Formula	Symmetry	System	experiment	Functional	Remark	Result
C14 Os₂La	-	-	-	HSE06 hybrid DFT	-	spin contribution to the Os magnetic moment 0.20 μB
B2 nickel titanium	Pm3̄m, cubic	-	C44 40 GPa (B2)	revPBE+D3	-	elastic modulus C33 195 GPa; elastic modulus C44 61.7 GPa; elastic modulus C66 61.7 GPa
orthorhombic PtSi	Pnma	-	formation enthalpy -120 kJ/mol (298.15 K)	RPBE	-	formation energy from the elements -0.64 eV/atom
FeB-type titanium monoboride	-	-	cohesive energy 279 kcal/mol (298 K)	r2SCAN+rVV10	-	cohesive energy (Ec) 6.52 eV/atom
rock-salt potassium chloride	Fm3̄m, cubic	geometry from r2SCAN plus rVV10 nonlocal correlation	band gap 8.5 eV (rock-salt, approximate)	r2SCAN+rVV10 with independent particles and HSE06's gap, where absorption reaches 1 per μm	-	calculated Eg (optical) 6.61 eV
cubic SrF2	Fm-3m	-	shear modulus 35 GPa, Young's modulus 88 GPa (298 K), Poisson's ratio 0.29, C11 123.5 GPa (fluorite, single crystal, 300 K, ultrasonic), C12 45 GPa (cubic, single crystal, 298 K)	r2SCAN meta-GGA	-	isotropic modulus of rigidity 36.3 GPa; E_iso 93.7 GPa; ν (polycrystalline) 0.293; elastic modulus C11 129 GPa; elastic modulus C12 48.5 GPa; elastic modulus C13 48.5 GPa
Na2MnGe2Se6	I4/mcm	-	-	rev-vdW-DF2	in its own antiferromagnetic order	net magnetization 0.00 μB/atom
AlTa₄C₃ MAX phase	-	-	a = 3.1, c = 24.1 Å (α)	revPBE	-	unit-cell edge length a 3.113 Å; c-axis lattice parameter 24.767 Å
cadmium tetraphosphide	P2₁/c, monoclinic	-	-	revTPSS	-	formation energy from the elements -0.05 eV/atom
Cu₄KAsS₄	P2₁, monoclinic	-	-	optB88-vdW	-	formation energy from the elements -0.44 eV/atom
BaEr2ZnO5	Pnma	-	-	revPBE+D3	-	formation energy from the elements -2.92 eV/atom
γ-CuTi-type AgZr	-	-	a = 3.468, c = 6.603 Å (diffraction)	BEEF-vdW	-	unit-cell edge length a 3.506 Å; c-axis lattice parameter 6.721 Å
yellow-phase cesium lead triiodide	-	-	formation enthalpy -538.9 kJ/mol (solution calorimetry in DMSO)	r2SCAN0	-	formation energy from the elements -1.26 eV/atom
zinc-blende BP	F-43m	-	zone-centre TO phonon 799 cm⁻¹ (zincblende)	r2SCAN+D4	-	zone-center TO phonon frequency 828 1/cm
D88 pentatitanium trisilicide	-	-	volume 15.57 Å³/atom (diffraction)	optB86b-vdW	-	V/N 15.3 Å³/atom
eta-Ni₂Ti₄O	-	-	-	r2SCAN meta-GGA	-	cohesive energy (Ec) 5.54 eV/atom